First-principles data

Q: What does r2SCAN+D4 give for a two-dimensional crystal of 3R-GaSe (1 ML)?
A: The CBM depth below vacuum is 3.49 eV.
Measurements on GaSe (phase not stated) find an electron affinity of 3.35 eV.

Task: estimate the LDA result for a two-dimensional crystal of SnF₄ [I4/mmm, no. 139] (3-layer).
Answer: CBM depth below vacuum 7.47 eV

Task: estimate the LDA result for the ordered Mg₀.₅Cd₀.₅Te(11-20) surface [P3m1, no. 156] (6.9 Å thick).
Answer: CBM depth below vacuum 3.80 eV

Task: estimate the PBE+D3(BJ) result for a two-dimensional crystal of Sb₂SeTe₂ [R-3m, no. 166] (1 ML) (remark: doubtful).
Answer: CBM depth below vacuum 4.02 eV

Q: What does PBEsol give for the ordered In₀.₂Ga₀.₈Sb(11-20) surface [R3m, no. 160] (8.8 Å thick)?
A: The CBM depth below vacuum is 4.03 eV.

Task: estimate the LDA result for a two-dimensional crystal of WMoS₂Se₂ [Cm, no. 8] (1 ML).
Answer: CBM depth below vacuum 4.18 eV

Q: What does PBE give for the (010) surface of ZnAs [Pbca] (11.0 Å film)?
A: The CBM depth below vacuum is 3.96 eV.

Q: What does PBE give for the La₂SO₆(001) surface [C2/c, no. 15] (4.0 Å thick)?
A: The CBM depth below vacuum is 1.27 eV.

Task: estimate the MS2 result for the ordered In₀.₅Al₀.₅As(11-20) surface [P3m1, no. 156] (10.4 Å thick).
Answer: CBM depth below vacuum 3.88 eV

Task: estimate the PBE result for the (100) surface of Sr2ZrTiO6 [I4/m] (11.4 Å film).
Answer: CBM depth below vacuum 3.05 eV

Task: estimate the PBE+D3(BJ) result for a two-dimensional crystal of WSSe [R3m, no. 160] (3-layer) (remark: doubtful).
Answer: CBM depth below vacuum 3.26 eV

Q: What does PBEsol give for the wurtzite MgTe(11-20) surface [P6₃mc, no. 186] (11.4 Å thick)?
A: The CBM depth below vacuum is 3.27 eV.

Task: estimate the PBE result for the CaSb₂(100) surface [Cmcm, no. 63] (4.6 Å thick).
Answer: CBM depth below vacuum 3.82 eV

Task: estimate the HSE06 result for a two-dimensional crystal of MnZnBr₄ [P2/m, no. 10] (1 ML).
Answer: CBM depth below vacuum 3.53 eV

Q: What does PBE+D3 give for the ordered Ge₀.₅Si₀.₅O₂(010) surface [Pmn2₁, no. 31] (17.3 Å thick)?
A: The CBM depth below vacuum is 5.24 eV.

Q: What does PBEsol give for a two-dimensional crystal of Mo₄TeSeS₆ (remark: doubtful)?
A: The CBM depth below vacuum is 3.77 eV.

Task: estimate the PBE result for the (0001) surface of α-Ga2O3 [R-3c] (9.1 Å film).
Answer: CBM depth below vacuum 4.19 eV
In experiments on Ga2O3 (C2/m), the electron affinity is 4 eV (approximate).

Task: estimate the LDA result for the ordered Mg₀.₅Zn₀.₅O(11-20) surface [R3m, no. 160] (4.8 Å thick).
Answer: CBM depth below vacuum 3.76 eV

Q: What does PBEsol give for the ordered Si₀.₇₅Ge₀.₂₅(010) surface [Cc, no. 9] (6.7 Å thick hydrogen-passivated film)?
A: The CBM depth below vacuum is 3.70 eV.

Q: What does rev-vdW-DF2 give for a two-dimensional crystal of ordered WS₁.₅Se₀.₅ [Pmc2₁, no. 26] (1 ML) (remark: doubtful)?
A: The CBM depth below vacuum is 4.11 eV.

Q: What does r2SCAN give for the (11-20) surface of In2PSb [R3m] (4.4 Å film)?
A: The CBM depth below vacuum is 3.52 eV.

Q: What does PBEsol give for the C(111) surface [Fd-3m, no. 227] (22.7 Å thick hydrogen-passivated film)?
A: The CBM depth below vacuum is 0.82 eV.

Q: What does r2SCAN give for the Cu₂InAlO₄(10-10) surface [P-3m1, no. 164] (10.6 Å thick)?
A: The CBM depth below vacuum is 4.19 eV.

Task: estimate the r2SCAN+D3(BJ) result for a two-dimensional crystal of gamma-InSe (2-layer).
Answer: CBM depth below vacuum 4.48 eV
In experiments on InSe (layered, R3m), the electron affinity is 4.45 eV (few layers).

Q: What does r2SCAN give for a neutral vacant sulfur site in a sheet of SnS₂ (36-atom simulation cell) (remark: doubtful)?
A: The CBM depth below vacuum is 5.17 eV.

Q: What does PBEsol give for the (100) surface of Ag2InGaSe4 [I-4] (15.0 Å film)?
A: The CBM depth below vacuum is 5.29 eV.

Q: What does BLYP give for the Na₂CdCl₄(010) surface [Pbam, no. 55] (11.8 Å thick)?
A: The CBM depth below vacuum is 3.58 eV.

Task: estimate the PBEsol result for a sheet of Al2TeS (remark: doubtful).
Answer: CBM depth below vacuum 3.88 eV

Task: estimate the revPBE result for the LuTaO₄(010) surface [Pc, no. 7] (10.1 Å thick).
Answer: CBM depth below vacuum 3.25 eV

Q: What does PBE+D3(BJ) give for the ordered HgSe₀.₅Te₀.₅(11-20) surface [P3m1, no. 156] (4.4 Å thick)?
A: The CBM depth below vacuum is 3.57 eV.

Q: What does PBE give for the BiTaO₄(110) surface [I4₁/amd, no. 141] (10.6 Å thick)?
A: The CBM depth below vacuum is 4.33 eV.

Task: estimate the rev-vdW-DF2 result for a two-dimensional crystal of TiS₂ [P6₃/mmc, no. 194] (4-layer).
Answer: CBM depth below vacuum 6.36 eV